Computed values

formula  symmetry  system  theory  V/N [Å^3/atom]  observed
TiNbSe  No. 129  -  rev-vdW-DF2  18.3  -
alpha-PbO  P4/nmm  -  vdW-DF-cx  20.4  volume = 19.65 Å³/atom (30 K, diffraction)
CaBi2O6  No. 162  under biaxial strain of +1% in the (10-10) plane  PET-MAD-S 1.6+D3(BJ) (machine-learned potential)  14.7  -
Ru2Al3  No. 139  under biaxial strain of -0.5% in the (001) plane  PET-OMAD-S (machine-learned potential)  13.4  -